Computed values

TaW2C3 (space group P-6m2) was studied in PBE, where its V/N equals 10.9 A^3/atom.
Within PET-OMat-S (machine-learned potential), calcite CaCO3 (space group R-3c) (at 10 GPa) is found to have a V/N of 11.4 A^3/atom. Experimentally, CaCO3 (R-3c) at ambient pressure has a volume of 12.25 Å³/atom (diffraction).
Within PBEsol, δ-SnAu is found to have a V/N of 22.6 A^3/atom. As measured, it has a volume of 22.35 Å³/atom (diffraction).
Within AM05, B3N2P (space group I-4m2) (-2% (100) biaxial strain) is found to have a V/N of 7.3 A^3/atom.
hafnium silicon selenide (space group P4/nmm) was studied in r²SCAN, where its V/N equals 18.4 A^3/atom. In experiments on it, the volume is 18.27 Å³/atom (diffraction).
ordered Mg0.5Cd0.5S (space group P3m1) (+1.5% uniaxial strain parallel to [0001]) was studied in RPBE, where its V/N equals 25.8 A^3/atom.
zinc-blende ZnS (space group F-43m) (under 3 GPa pressure) was studied in r²SCAN+D3(BJ), where its V/N equals 18.5 A^3/atom. When ZnS (F-43m) at ambient pressure is measured, the volume is 19.84 Å³/atom (diffraction).
Within PBE+D3, body-centered tetragonal indium (+2.4% uniaxial strain parallel to [100]) is found to have a V/N of 26.6 A^3/atom. In the lab, unstrained In (I4/mmm) shows a volume of 25.49 Å³/atom (diffraction).
ordered AlAs0.25P0.75 (space group P-43m) was studied in LDA, where its V/N equals 20.6 A^3/atom.
Within PET-OMAD-S (machine-learned potential), carbon dioxide (space group I-42d) is found to have a V/N of 7.6 A^3/atom. When CO2 (Pa-3) is measured, the volume is 14.82 Å³/atom (150 K, diffraction).
germanium carbide (space group R-3m) (+2.4% (0001) biaxial strain) was studied in MACE-MPA-0 (machine-learned potential), where its V/N equals 13.4 A^3/atom.
AuIn2 (space group Fm-3m) was studied in PET-OMat-S (machine-learned potential), where its V/N equals 24.5 A^3/atom. In experiments on AuIn2 (Fm-3m), the volume is 22.91 Å³/atom (diffraction).
Within PBEsol, InHgO2 (space group P63/mmc) is found to have a V/N of 15.7 A^3/atom.
Within PBEsol, Al4As3N (space group P-43m) is found to have a V/N of 18.9 A^3/atom.
CsCl-type cobalt aluminide (+1.6% (001) biaxial strain) was studied in r²SCAN, where its V/N equals 11.5 A^3/atom.
Within PBEsol, Al2OsNi (space group P4/mmm) is found to have a V/N of 12.7 A^3/atom.